{"compound": "CuGaTi₂Se₆", "space_group": "R3, No. 146", "method": "vdW-DF-cx", "remark": "doubtful: it includes the strain energy of another functional's geometry", "energy of formation [eV/atom]": -0.75}
{"compound": "AgIn₅", "space_group": "I4/mcm, No. 140", "method": "HSE12", "volume [Å³/atom]": 25.1}
{"compound": "Ba₃PtPd₈", "space_group": "R3̄m, No. 166", "system": "lattice fixed to that of Ca₃PtPd₈", "method": "PBEsol", "elastic constant C33 [GPa]": 256.2, "elastic constant C44 [GPa]": 52.58, "Poisson's ratio (Hill average)": 0.361, "longitudinal speed of sound in a polycrystal [km/s]": 4.619, "transverse speed of sound in a polycrystal [km/s]": 2.156, "elastic Debye temperature [K]": 276.5}
{"compound": "ordered Hf₀.₂₅Zr₀.₇₅Co", "space_group": "Pmmm, No. 47", "method": "LDA", "remark": "doubtful: it includes the strain energy of another functional's geometry", "energy of formation [eV/atom]": -0.36}
{"compound": "Hf₅IrGa₂", "space_group": "I4/mmm, No. 139", "method": "HSE06", "calculated band gap [eV]": 0.00}
{"compound": "NbHf₂TaSi₄", "space_group": "Pmmm, No. 47", "method": "PET-OMAD-S (machine-learned potential)", "energy of formation [eV/atom]": -0.43}
{"compound": "BiNbO₄ (bismuth niobate)", "space_group": "Cmc2₁, No. 36", "system": "+1.5% isotropic strain within the (001) plane", "experiment": "unstrained BiNbO4 (P-1): volume = 13.55 Å³/atom (diffraction)", "method": "HSE06", "volume [Å³/atom]": 14.2}
{"compound": "ordered PbS₀.₅Te₀.₅", "space_group": "Fddd, No. 70", "system": "ordered variant in I4̄m2", "method": "r²SCAN", "energy relative to the I41/amd order [meV/atom]": 0.000}
{"compound": "Al₃In₄N₄P₃", "space_group": "Imm2, No. 44", "method": "r2SCAN+rVV10", "energy of formation [eV/atom]": -0.41}
{"compound": "ZrIr₂Pd", "space_group": "P4/mmm, No. 123", "method": "PET-OMAD-S (machine-learned potential)", "energy of formation [eV/atom]": -0.72}
{"compound": "CuAgAs₂O₄", "space_group": "P1, No. 1", "method": "evGW0@PBEsol", "calculated band gap [eV]": 3.69}
{"compound": "Cu₃NbTe₄", "space_group": "I4̄2m, No. 121", "method": "PET-OMAD-S (machine-learned potential)", "lowest optical phonon at the zone centre (negative if imaginary) [cm⁻¹]": 46.08}
{"compound": "IrCu₂Ni", "space_group": "I4/mmm, No. 139", "system": "-0.8% isotropic strain within the (100) plane", "method": "PET-OMat-S (machine-learned potential)", "volume [Å³/atom]": 12.3}
{"compound": "MgZnCo4S8", "space_group": "F-43m", "method": "GLLB-SC", "calculated band gap [eV]": 1.24}
{"compound": "Cu₃BrI₂", "space_group": "Imm2, No. 44", "method": "r²SCAN", "mean electron mass [m_e]": 0.19}
{"compound": "Na₂CdGeO₄", "space_group": "I4̄, No. 82", "method": "PBEsol", "calculated smallest direct gap [eV]": 2.333}
{"compound": "Fe₃Pt", "space_group": "P2/m, No. 10", "system": "lattice fixed to that of Fe₃Ni", "experiment": "unstrained Fe0.75Pt0.25 (Pm-3m): saturation moment per atom = 2.15 μB", "method": "PBEsol+SOC", "net moment [μB/atom]": 1.88}
{"compound": "C6H6S6", "space_group": "P21/c", "system": "+0.8% uniaxial strain along [010]", "method": "HSE06+D3", "mean electron mass [m_e]": 1.52}
{"compound": "W₃Pt", "space_group": "Pm3̄n, No. 223", "system": "+2% isotropic strain within the (001) plane", "method": "PBEsol", "calculated band gap [eV]": 0.00}
{"compound": "Hf₂ZrSiO₈", "space_group": "P4̄2m, No. 111", "method": "LAK", "energy of formation [eV/atom]": -3.65}
{"compound": "Ti4NiAl5", "space_group": "P4/mmm", "method": "r2SCAN+rVV10", "density of states within about 0.2 eV of the Fermi level [states/eV per atom]": 0.653}
{"compound": "Mn3ZnGe2", "space_group": "P6/mmm", "method": "LDA", "remark": "doubtful", "lowest optical phonon at the zone centre (negative if imaginary) [cm⁻¹]": -81.21}
{"compound": "Zr₂TiAg₃", "space_group": "P4/mmm, No. 123", "method": "r²SCAN", "remark": "doubtful", "net moment [μB/atom]": 0.20}
{"compound": "OsRuRh8", "space_group": "P2/m", "system": "-1% biaxial strain in the (100) plane", "method": "HSE06", "volume [Å³/atom]": 13.3}
{"compound": "Mo₄Rh₈Co₃Ru", "space_group": "Cm, No. 8", "method": "MACE-MPA-0 (machine-learned potential)", "lowest optical phonon at the zone centre (negative if imaginary) [cm⁻¹]": 110.9}
{"compound": "MgV₂O₄", "space_group": "I4₁/amd, No. 141", "experiment": "ordered moment = 0.7 μB (for V, neutron diffraction)", "method": "HSE06", "remark": "doubtful: differences from other cells or methods may come from unequal k-meshes, smearings or other settings", "largest spin moment on one atom [μB]": 1.490}
{"compound": "ZnSnSCl₂", "space_group": "Cmcm, No. 63", "system": "+1.6% [001] uniaxial strain, lateral dimensions fixed", "method": "r2SCAN+rVV10", "mean distance to the nearest neighbour [Å]": 2.519, "shortest distance from Sn to its first shell of neighbours [Å]": 2.627, "longest distance from Sn to its first shell of neighbours [Å]": 2.845}
{"compound": "Co₅AlSi₄", "space_group": "P4/mmm, No. 123", "method": "PET-OMat-S (machine-learned potential)", "remark": "without LO-TO splitting", "top optical phonon [cm-1]": 365}
{"compound": "Cs₂MgSi", "space_group": "Cmcm, No. 63", "method": "PBEsol", "hole mass (harmonic mean over directions) [m_e]": 0.622, "shear modulus (Hill average) [GPa]": 5.77, "Young's modulus (Hill average) [GPa]": 15.12, "Poisson's ratio (Hill average)": 0.310, "longitudinal speed of sound in a polycrystal [km/s]": 2.525}
{"compound": "wurtzite AlN", "space_group": "P63mc", "experiment": "band gap = 6.2 eV (adamantine, 300 K)", "method": "HSE06", "calculated smallest direct gap [eV]": 5.618, "hole mass (harmonic mean over directions) [m_e]": 0.670}
{"compound": "Ti6CuRhPt4", "space_group": "Cmmm", "method": "HISS", "density of states within about 0.4 eV of the Fermi level [states/eV per atom]": 0.688}
{"compound": "Sc₄FeIr", "space_group": "P4/mmm, No. 123", "method": "PET-OMat-S (machine-learned potential)", "shear modulus (Hill average) [GPa]": 36.15, "Young's modulus (Hill average) [GPa]": 92.99, "elastic constant C11 [GPa]": 157.5, "elastic constant C12 [GPa]": 35.37, "elastic constant C13 [GPa]": 52.42, "elastic constant C33 [GPa]": 81.11}